Rh2O3(II)-type diiron trioxide (Pbcn) | DFT-HSE06 | largest local moment 3.94 μ_B | volume magnetization μ_0M 0.00 T | E(lowest non-FM order) − E(FM) -206 meV per magnetic atom; vs measured: Fe2O3 (maghemite (gamma)): saturation magnetisation 0.478 T; Fe2O3 (α, corundum, R-3c): ordered moment 5 μB (for Fe, approximate, neutron diffraction)
orthorhombic Fr₅Co₂O₇ (Fmm2) | r²SCAN+U | largest local moment 2.84 μ_B | volume magnetization μ_0M 0.00 T | E(lowest non-FM order) − E(FM) -243 meV per magnetic atom
monoclinic FeSbAs (P2/m) | DFT-r2SCAN | largest local moment 2.12 μ_B | volume magnetization μ_0M 0.09 T | absolute spin polarisation at the Fermi level 29 % | E(lowest non-FM order) − E(FM) -18 meV per magnetic atom
orthorhombic ScFe₄Si₂ (Pnnm) | DFT-PBE | largest local moment 1.60 μ_B | volume magnetization μ_0M 0.00 T | absolute spin polarisation at the Fermi level 0.0 % | E(lowest non-FM order) − E(FM) -20 meV per magnetic atom
LiV2O5 (Pmn21) | r²SCAN+U | largest local moment 0.64 μ_B | volume magnetization μ_0M 0.00 T | E(lowest non-FM order) − E(FM) -16 meV per magnetic atom
Ac7CoN2 (P-3m1) | DFT-r2SCAN | largest local moment 1.58 μ_B | volume magnetization μ_0M 0.03 T | absolute spin polarisation at the Fermi level 5 %
tetragonal NaCa₄SnSi₂ (I4/mcm) | DFT-r2SCAN | largest local moment 0.05 μ_B | volume magnetization μ_0M 0.02 T | absolute spin polarisation at the Fermi level 42 % | E(lowest non-FM order) − E(FM) 2 meV per magnetic atom
orthorhombic Sm₇Cd₆Si₂ (Cmmm) | DFT-r2SCAN (remark: 4f moments left out; the magnetic order is undecided) | largest local moment 0.19 μ_B | volume magnetization μ_0M 0.05 T | absolute spin polarisation at the Fermi level 6 % | E(lowest non-FM order) − E(FM) 0.0 meV per magnetic atom
La2MnFeO6 (P21/c) | DFT-PBE | largest local moment 3.28 μ_B | volume magnetization μ_0M 0.68 T | absolute spin polarisation at the Fermi level 100 % | E(lowest non-FM order) − E(FM) 19.5 meV per magnetic atom
monoclinic Cs₂Ni(PO₄)(OH) (P2₁/m) | DFT-r2SCAN (remark: the magnetic order is undecided) | largest local moment 1.63 μ_B | volume magnetization μ_0M 0.12 T | E(lowest non-FM order) − E(FM) 0.0 meV per magnetic atom
perovskite-type CeRh₃B | DFT-PBE | largest local moment 0.17 μ_B | volume magnetization μ_0M 0.02 T | absolute spin polarisation at the Fermi level 78 % | E(lowest non-FM order) − E(FM) 1 meV per magnetic atom
hollandite-type KCr₄O₈ | r²SCAN+U | largest local moment 2.00 μ_B | volume magnetization μ_0M 0.75 T | absolute spin polarisation at the Fermi level 100 % | E(lowest non-FM order) − E(FM) 23 meV per magnetic atom; vs measured: saturation moment per atom 0.68 μB
monoclinic Fe₇V₃O₁₆ (Cm) | r²SCAN+U | largest local moment 3.90 μ_B | volume magnetization μ_0M 0.88 T | E(lowest non-FM order) − E(FM) -95 meV per magnetic atom
orthorhombic LuUO₄ (Fddd) | DFT-r2SCAN | largest local moment 0.89 μ_B | volume magnetization μ_0M 0.16 T | E(lowest non-FM order) − E(FM) 3 meV per magnetic atom
monoclinic CrMoCl₆ (Cm) | DFT-r2SCAN | largest local moment 2.72 μ_B | volume magnetization μ_0M 0.18 T | E(lowest non-FM order) − E(FM) -52 meV per magnetic atom
tetragonal CeB₂C₂ (I4/mcm) | DFT-r2SCAN (remark: the magnetic order is undecided) | largest local moment 0.87 μ_B | volume magnetization μ_0M 0.21 T | absolute spin polarisation at the Fermi level 57 % | E(lowest non-FM order) − E(FM) 1 meV per magnetic atom; vs measured: CeB2C2 (P4/mbm): ordered moment 1.5 μB (for Ce, 4.7 K, neutron powder diffraction)
monoclinic Cs₂Co₂O₃(O₂) (P2₁/c) | r²SCAN+U | largest local moment 2.66 μ_B | volume magnetization μ_0M 0.00 T | E(lowest non-FM order) − E(FM) -285 meV per magnetic atom
orthorhombic RaBaFe₂O₅ (Immm) | DFT-r2SCAN | largest local moment 3.52 μ_B | volume magnetization μ_0M 0.00 T | E(lowest non-FM order) − E(FM) -309 meV per magnetic atom
VTcI6 (Pmn21) | r²SCAN+rVV10 | largest local moment 2.25 μ_B | volume magnetization μ_0M 0.00 T | E(lowest non-FM order) − E(FM) -98 meV per magnetic atom
orthorhombic Rb₃Mn₂Pd₂F₁₂ (Pmm2) | r²SCAN+U (remark: the magnetic order is undecided) | largest local moment 3.97 μ_B | volume magnetization μ_0M 0.35 T | absolute spin polarisation at the Fermi level 100 % | E(lowest non-FM order) − E(FM) 0.0 meV per magnetic atom
orthorhombic dirubidium chromium tetrachloride (Rb₂CrCl₄) (Cmce) | r²SCAN+U+rVV10 (remark: the magnetic order is undecided) | largest local moment 3.46 μ_B | volume magnetization μ_0M 0.23 T | E(lowest non-FM order) − E(FM) 0.0 meV per magnetic atom; vs measured: Rb2CrCl4 (K2NiF4 type, I4/mmm): ordered moment 3.8 μB (for Cr, 4.3 K, neutron scattering); Rb2CrCl4 (phase not stated): saturation magnetisation 0.227 T
trigonal KMnNi₂P₂ (P-3m1) | DFT-r2SCAN (remark: the magnetic order is undecided) | largest local moment 3.52 μ_B | volume magnetization μ_0M 0.00 T | absolute spin polarisation at the Fermi level 0.0 % | E(lowest non-FM order) − E(FM) -3 meV per magnetic atom
hexagonal Mg₂CoNi₃ (P6₃/mmc) | DFT-PBE | largest local moment 1.29 μ_B | volume magnetization μ_0M 0.29 T | absolute spin polarisation at the Fermi level 34 % | E(lowest non-FM order) − E(FM) 19 meV per magnetic atom
triclinic Ag₂FeTeO₆ (P1) | DFT-r2SCAN | largest local moment 3.21 μ_B | volume magnetization μ_0M 0.00 T | E(lowest non-FM order) − E(FM) -12 meV per magnetic atom